Simulation summary

Compound; Symmetry; Method; Result; experiment
vanadium pentasulfide; #43; DFT-HSE06; theoretical direct band gap 2.03 eV; -
NaLi3Ag2Sb2; #115; DFT-r2SCAN; theoretical direct band gap 0.50 eV; -
ζ-V2O5; C2/m; DFT-HSE06; theoretical direct band gap 3.21 eV; V2O5 (Pmmn): smallest direct gap 2.3 eV (powder, diffuse reflectance)
copper indium telluride; #122; DFT-HSE06; theoretical direct band gap 1.02 eV; band gap 1.06 eV
MgZn4InAlO8; #6; DFT-HSE06; theoretical direct band gap 2.94 eV; -
AgAuBr2; #12; HSEsol; "theoretical direct band gap 2.45 eV; theoretical E_gap with SO coupling 2.37 eV; crystal density 7.02 g/cm^3; energy above the convex hull of competing phases 52 meV per atom"; -
HgPdPt2S4; P42/mmc; DFT-HSE06; theoretical direct band gap 1.35 eV; -
LiCu3Ti2O6; C2/m; r²SCAN+U; theoretical direct band gap 2.01 eV; -
Sn4WO11; #2; DFT-HSE06; "theoretical direct band gap 3.51 eV; theoretical E_gap with SO coupling 3.47 eV"; -
PbAl6P6Te2S24; P1; DFT-HSE06; theoretical direct band gap 1.57 eV; -
ZrRuSe; #216; DFT-HSE06; theoretical direct band gap 0.59 eV; -
silver chloride; #194; DFT-HSE06; theoretical direct band gap 2.39 eV; AgCl (Fm-3m): smallest direct gap 5.15 eV (single crystal, direct transition at zone centre)
Rb2Li2HgCdS4; #115; DFT-HSE06; theoretical direct band gap 2.47 eV; -
CeHfO4; #88; DFT-HSE06; theoretical direct band gap 3.59 eV; -
CsBC5; #187; DFT-HSE06; "theoretical direct band gap 0.86 eV; crystal density 3.38 g/cm^3; energy above the convex hull of competing phases 43 meV per atom"; -
ceria (CeO2); -; DFT-HSE06; "theoretical direct band gap 3.78 eV; theoretical E_gap with SO coupling 3.57 eV; crystal density 7.28 g/cm^3"; smallest direct gap 3.27 eV (cubic fluorite, powder, UV-vis absorption), band gap 3.19 eV, density 7.22 g/cm³
Cu2CdSnSe3S; #8; DFT-HSE06; "theoretical direct band gap 0.74 eV; theoretical E_gap with SO coupling 0.68 eV"; -
Mg2Sn2AsP3; #5; DFT-HSE06; theoretical direct band gap 1.92 eV; -
KInSb4; #62; DFT-HSE06; theoretical direct band gap 0.73 eV; -
RuTeSe; Pmn21; DFT-HSE06; "theoretical direct band gap 1.73 eV; crystal density 8.38 g/cm^3; energy above the convex hull of competing phases 30 meV per atom"; -
LaAcAl2O6; #225; DFT-HSE06; "theoretical direct band gap 5.20 eV; theoretical E_gap with SO coupling 5.04 eV; crystal density 7.72 g/cm^3; energy above the convex hull of competing phases 10 meV per atom"; -
Y3CuSnS7; #173; DFT-HSE06; theoretical direct band gap 2.55 eV; -
SrMg2As2; #164; r²SCAN+rVV10; theoretical direct band gap 2.24 eV; -
NaLaSn2(P2S6)2; P1; DFT-HSE06; "theoretical direct band gap 3.01 eV; theoretical E_gap with SO coupling 2.88 eV"; -